Li2V6O13 [No. 12] | r2SCAN | largest local moment 1.10 μ_B | magnetization 0.30 T | modulus of the electron spin polarization P(E_F) 100 % | energy of the lowest non-ferromagnetic order relative to the ferromagnetic state 5 meV per magnetic atom
Cu2ZnSnS4 [I-4] | HSE06+D3 | average volume per atom 19.4 Å^3/atom [lab value: volume = 20.02 Å³/atom (293 K, diffraction)]
V3Ga2N [No. 213], (211) facet | r2SCAN | E_surf 1.99 J m⁻²
HfMoSb4 [No. 8] | HSEsol | average volume per atom 22.1 Å^3/atom